Simulation summary

Calculations on Cu$_{5}$S (C2/m) with mBEEF yield a theoretical band gap of 0.00 eV.
Calculations on Al$_{4}$ZnAs$_{4}$S (R3m) with SG4 (remark: without LO-TO splitting) yield a highest zone-center phonon of 444 cm⁻¹.
Calculations on AlNi$_{4}$Y$_{2}$Si$_{3}$ (P$\bar{4}$m2) with DFT (LDA) yield a density of states within about 0.2 eV of the Fermi level of 0.543 states/eV per atom.
Calculations on Y3ScBi4O12 (Pm) with r2SCAN+D3(BJ) yield a hole mass (harmonic mean over directions) of 1.427 m_e.
Calculations on IrVGe (P$\bar{4}$2m) (cell parameters taken from TaIrGe) with PET-OMat-S (machine-learned potential) yield an elastic constant C44 of 49.81 GPa, a Poisson's ratio (Hill average) of 0.301, a longitudinal speed of sound in a polycrystal of 4.229 km/s, a transverse speed of sound in a polycrystal of 2.255 km/s and an elastic Debye temperature of 282.8 K.
With SevenNet-0+D3(BJ) (machine-learned potential), we obtain for C10H10Br2N2 (P-1) (remark: without LO-TO splitting) a highest zone-center phonon of 3167 cm⁻¹.
With r2SCAN+rVV10, we obtain for 3R-molybdenum disulfide a theoretical smallest direct gap of 1.924 eV.
With DFT-PBEsol, we obtain for Al$_{2}$AgAsSe$_{2}$ (I$\bar{4}$m2) an elastic constant C13 of 53.98 GPa, an elastic constant C33 of 89.99 GPa, an elastic constant C44 of 25.86 GPa, a Poisson's ratio (Hill average) of 0.343, a longitudinal speed of sound in a polycrystal of 4.544 km/s and a transverse speed of sound in a polycrystal of 2.219 km/s.
Calculations on fcc palladium ((111)-plane biaxial strain: +1.5%, cell clamped out of plane) with DFT-PBEsol yield a density of states within about 0.2 eV of the Fermi level of 2.295 states/eV per atom, a mean Fermi velocity of 2.877 10⁵ m/s, an energy relative to the unstrained cell of 8.672 meV/atom and a mean in-plane stress, positive in tension of 6.041 GPa.
With GAM, we obtain for KGeBi (P63mc) a formation energy of -0.10 eV per atom.
With SevenNet-0 (machine-learned potential), we obtain for BaNa$_{4}$As$_{2}$ (R$\bar{3}$m) (under biaxial strain of +1% in the (10$\bar{1}$0) plane) a volume of 28.3 Å³ per atom.
With DFT-PBEsol, we obtain for La3Sb2Te (P-3m1) a bulk modulus of 59 GPa.
Calculations on NaSeO$_{4}$ (P$\bar{1}$) with MACE-MPA-0 (machine-learned potential) yield a bulk modulus of 28 GPa.
With DFT-PBEsol, we obtain for CrMn2Pt (Fm-3m) (remark: doubtful; without LO-TO splitting) a highest zone-center phonon of 238 cm⁻¹.
With DFT-r2SCAN, we obtain for VTlAgF$_{6}$ (F$\bar{4}$3m) a density of states within about 0.2 eV of the Fermi level of 0.918 states/eV per atom, a spin polarisation near the Fermi level of 100 % and a largest spin moment on one atom of 1.021 μB.
With r2SCAN+rVV10, we obtain for C30H12O4 (P-1) (remark: doubtful) an electron effective mass of 2.94 electron masses.
With DFT-HSE06, we obtain for orthorhombic indium vanadate a volume of 13.6 Å³ per atom. As measured, it has a volume of 13.53 Å³/atom (diffraction).
Calculations on SrRuO3 (P63mc) with DFT-r2SCAN yield a volume of 13.6 Å³ per atom. When SrRuO3 (Pnma) is measured, the volume is 12.08 Å³/atom (diffraction).
With GW (G0W0 from r2SCAN), we obtain for C5H5ClIN (P21/m) (-1.5% uniaxial strain along [001]) a theoretical band gap of 4.64 eV.
With DFT-PBEsol, we obtain for CrBi4Te7 (C2/m) (+1.6% biaxial strain in the (010) plane, other dimensions held) a magnetic moment of 0.33 μB per atom.
Calculations on C$_{7}$H$_{9}$N (Fdd2) with HSE06+BSE yield a binding energy of the lowest direct exciton of 2.684 eV, an energy of the lowest bright exciton of 3.764 eV and a refractive index at 589 nm with excitons of 1.776.
Calculations on Al$_{2}$Zn$_{5}$ (C2/c) with AM05 (remark: doubtful: it includes the strain energy of another functional's geometry) yield a formation energy of 0.07 eV per atom.
Calculations on Sn$_{2}$Rh (Fm$\bar{3}$m) with vdW-DF-C09 yield a formation energy of -0.38 eV per atom.
Calculations on C6H2Br2N2O (P212121) (at 1 GPa) with r2SCAN+D3(BJ) yield a theoretical band gap of 1.96 eV.